First-principles data

DFT (LDA) run on CuAu-ordered CuAlSe2 (P-4m2) finished: theoretical band gap Eg = 1.01 eV; vs measured: CuAlSe2 (I-42d): band gap 2.67 eV (direct)
DFT-r2SCAN run on K3NaH2O2Cl2 (Pm) finished: formation energy from the elements = -1.73 eV per atom
HISS run on SrScZn2Ga2 (P-3m1) finished: mean atomic volume = 21.1 Å^3/atom
WC run on Ti2PtNiAl2 (P-6m2) finished: density of states within about 0.2 eV of the Fermi energy = 0.796 states/eV per atom
DFT-PBEsol run on Al2RuCu (Fm-3m) finished: density of states within about 0.2 eV of the Fermi energy = 0.398 states/eV per atom, mean carrier speed at the Fermi energy = 6.908 10⁵ m/s, GH = 56.49 GPa, Young's modulus (Voigt–Reuss–Hill average) = 153.0 GPa, C11 = 200.9 GPa, C12 = 162.4 GPa
DFT-r2SCAN run on AlIn3N4 (P-43m) (remark: doubtful) finished: static dielectric constant κ = 11.7
DFT-r2SCAN run on Ti4S5 (I4/m) finished: formation energy from the elements = -1.57 eV per atom
HSE06+D3(BJ) run on 1T-PdS2 (P-3m1), on the lattice of PdSe2 finished: theoretical band gap Eg = 0.00 eV; vs measured: unstrained PdS2 (Pbca): band gap 0.7 eV